PBEsol gives RuWMo₂ (space group Fm3̄m) a density of electronic states g(E) within roughly 0.2 eV on either side of the Fermi level of 1.228 states/eV per atom, an average electron speed at the Fermi level of 3.753 10⁵ m/s, a modulus of rigidity (Hill average) of 97.04 GPa, an E_Hill of 262.5 GPa, an elastic stiffness coefficient c11 of 394.0 GPa and an elastic stiffness coefficient c12 of 248.3 GPa. PBEsol predicts that lanthanum aluminum germanide (LaAlGe) (space group I4₁md) (at a pressure of 1 GPa) has a lattice parameter a of 4.289 Å, a lattice constant c of 14.70 Å, a ρ_calc of 5.860 g/cm³, a mean nearest-neighbour (NN) spacing of 2.717 Å, a shortest Al nearest-neighbour distance of 2.449 Å and a longest Al–X distance (X = first-shell neighbor) of 2.470 Å. Experimentally, LaAlGe (I41md) at ambient pressure has a = 4.336, c = 14.828 Å (diffraction). HSE06@PBE gives wurtzite beryllium monoxide a computed energy band gap of 9.51 eV. In experiments on it, the band gap is 10.6 eV (wurtzite). PBEsol gives ordered CdTe₀.₇₅S₀.₂₅ (space group Cm) an avg. distance from S to its 4 NNs of 2.591 Å and an avg. distance from Te to its 4 NNs of 2.796 Å. WC gives InAlPAs (space group Pmm2) a directional harmonic mean hole mass ⟨1/m_h*⟩⁻¹ of 0.175 m_e. LDA predicts that In2AlN3 (space group I-4m2) has a mean atomic volume of 13.4 A^3/atom. PBEsol predicts that ordered Hf₀.₂₅Ti₀.₇₅N (space group Pm3̄m) has a mean atomic volume of 9.9 A^3/atom. PBEsol gives 2H-carborundum (space group P6₃mc) (at a pressure of 1.5 GPa) a computed minimum direct band gap of 3.853 eV. Experimentally, SiC (3C, F-43m) at ambient pressure has a smallest direct gap of 6.0 eV (298 K). PBEsol gives hcp yttrium ((0001) biaxial strain, ε = +1.5%) a mean atomic volume of 32.0 A^3/atom. As measured, unstrained Y (P63/mmc) has a volume of 33.79 Å³/atom (diffraction). PBEsol gives B2 ScPt a density of electronic states g(E) within roughly 0.2 eV on either side of the Fermi level of 0.593 states/eV per atom, an average electron speed at the Fermi level of 7.587 10⁵ m/s, a modulus of rigidity (Hill average) of 44.70 GPa, an E_Hill of 122.0 GPa, an elastic stiffness coefficient c11 of 190.4 GPa and an elastic stiffness coefficient c12 of 131.0 GPa. PET-OMAD-S (machine-learned potential) predicts that Ba2NBr (space group C2/m) has an incompressibility of 38 GPa. PBEsol predicts that AlBN₂ (space group P4̄m2) ((001) biaxial strain, ε = +4.5%) has a modulus of rigidity (Hill average) of 160.0 GPa, an E_Hill of 385.0 GPa, an elastic stiffness coefficient c11 of 429.9 GPa, an elastic stiffness coefficient c12 of 44.34 GPa and an elastic stiffness coefficient c13 of 154.7 GPa. PBEsol predicts that CuAl (space group P6̄m2) has a bulk resistivity × MFP, basal plane of 13.16 10⁻¹⁶ Ω m² and an out-of-plane (c-axis) ρλ product of 12.53 10⁻¹⁶ Ω m². PET-OMat-S (machine-learned potential) gives SnGeSSe (space group R3m) ((0001) biaxial strain, ε = -1.5%) a mean atomic volume of 24.6 A^3/atom. PBEsol gives Al (space group Fm-3m) (-0.8% biaxial strain in the (111) plane) a lattice parameter a of 4.004 Å, a ρ_calc of 2.793 g/cm³, a mean nearest-neighbour (NN) spacing of 2.816 Å, a shortest Al nearest-neighbour distance of 2.816 Å, a longest Al–X distance (X = first-shell neighbor) of 2.846 Å and a strain along the (111) plane normal of 0.790 %. In experiments on unstrained Al (Fm-3m), a = 4.04 Å and the density is 2.7 g/cm³ (cast). PBEsol gives fcc lanthanum(III) hydride a VRH Poisson's ratio of 0.342.